{"compound": "Cd3ZnTe4", "space_group": "Amm2", "system": "+3% uniaxial strain along [100]", "method": "PBE0-1/3", "calculated bandgap [eV]": 2.68}
{"compound": "Y5Co4Cu", "space_group": "P4/mmm", "system": "on the lattice of Sc5Co4Cu", "method": "WC", "calculated bandgap [eV]": 0.00}
{"compound": "AlCuCOCl4", "space_group": "P-1", "system": "+0.5% [100] uniaxial strain", "method": "ωB97X", "remark": "doubtful: the cell may not be fully relaxed", "calculated bandgap [eV]": 10.82}
{"compound": "AlWS4", "space_group": "C2/m", "method": "DFT (PBEsol)", "calculated bandgap [eV]": 0.00}
{"compound": "lanthanum tungsten nitride (LaWN3)", "space_group": "P2_1/m", "system": "in the unit cell of YWN3", "method": "DD-RSH-CAM", "calculated bandgap [eV]": 2.39, "experiment": "unstrained LaWN3 (R3c): band gap 1.2 eV (powder)"}
{"compound": "KCoO2", "space_group": "P4/nmm", "method": "HISS", "remark": "not the ground state", "calculated bandgap [eV]": 3.63}
{"compound": "AlGaNP", "space_group": "P3m1", "system": "in the unit cell of GaAlNAs", "method": "HSE06 hybrid DFT", "calculated bandgap [eV]": 0.00}
{"compound": "Ca2RhGaN", "space_group": "P4/mmm", "method": "DFT (PBEsol)", "calculated bandgap [eV]": 0.00}
{"compound": "PbRbCsBrI3", "space_group": "Imm2", "method": "DFT (PBEsol)", "calculated bandgap [eV]": 1.78}
{"compound": "GeSi2", "space_group": "I41/amd", "system": "+2.4% biaxial strain in the (001) plane, other dimensions held", "method": "GLLB-SC", "calculated bandgap [eV]": 0.60}
{"compound": "Zn2MgS3", "space_group": "P3m1", "system": "under an applied pressure of 2 GPa", "method": "PBEsol+D3", "calculated bandgap [eV]": 2.45}
{"compound": "AlInN2", "space_group": "Pmn2_1", "system": "+0.8% [010] uniaxial strain", "method": "DFT-LDA", "calculated bandgap [eV]": 1.15, "experiment": "Al0.5In0.5N (alloy, wurtzite, P63mc): optical gap 2.56 eV (film, sputtered on sapphire, degenerate n-type 10^20-10^21 cm-3, Burstein-Moss shifted)"}
{"compound": "Li3MoO3F3", "space_group": "R3", "system": "+2% biaxial strain in the (0001) plane", "method": "HSE06 hybrid DFT", "calculated bandgap [eV]": 5.60}
{"compound": "PtPd2Rh3O6", "space_group": "C2/m", "method": "HSE06 hybrid DFT", "calculated bandgap [eV]": 0.00}
{"compound": "MgBeGe2As4", "space_group": "I-4", "system": "on the lattice of MgBeSi2As4", "method": "SCAN0", "calculated bandgap [eV]": 2.15}
{"compound": "CdSe", "space_group": "P42/mnm", "method": "DFT-LDA", "calculated bandgap [eV]": 0.44, "experiment": "CdSe (α, P63mc): band gap 1.74 eV (298 K)"}
{"compound": "TiMg6O8", "space_group": "Fm-3m", "system": "+1.5% [001] uniaxial strain", "method": "HSE06 hybrid DFT", "calculated bandgap [eV]": 5.53}
{"compound": "LiCsI2", "space_group": "P4/nmm", "system": "+3% [001] uniaxial strain", "method": "HSE06 hybrid DFT", "calculated bandgap [eV]": 4.53}
{"compound": "GeSnO", "space_group": "P3m1", "method": "vdW-DF3-opt2", "calculated bandgap [eV]": 0.00}
{"compound": "BeMgPN3", "space_group": "Cm", "method": "HSE06 hybrid DFT", "calculated bandgap [eV]": 5.33}
{"compound": "VB3", "space_group": "C2/m", "method": "HSE06 hybrid DFT", "calculated bandgap [eV]": 0.00}
{"compound": "InCuTiMg", "space_group": "P4mm", "method": "DFT-LDA", "calculated bandgap [eV]": 0.00}
{"compound": "AlIn3Sb4", "space_group": "P3m1", "method": "SCAN+rVV10", "remark": "doubtful: the gap is so narrow that the bands may be crossed or inverted", "calculated bandgap [eV]": 0.14}
{"compound": "1T-SiTe2", "space_group": "P-3m1", "system": "on the lattice of AsTe2", "method": "HSE06 hybrid DFT", "calculated bandgap [eV]": 0.00}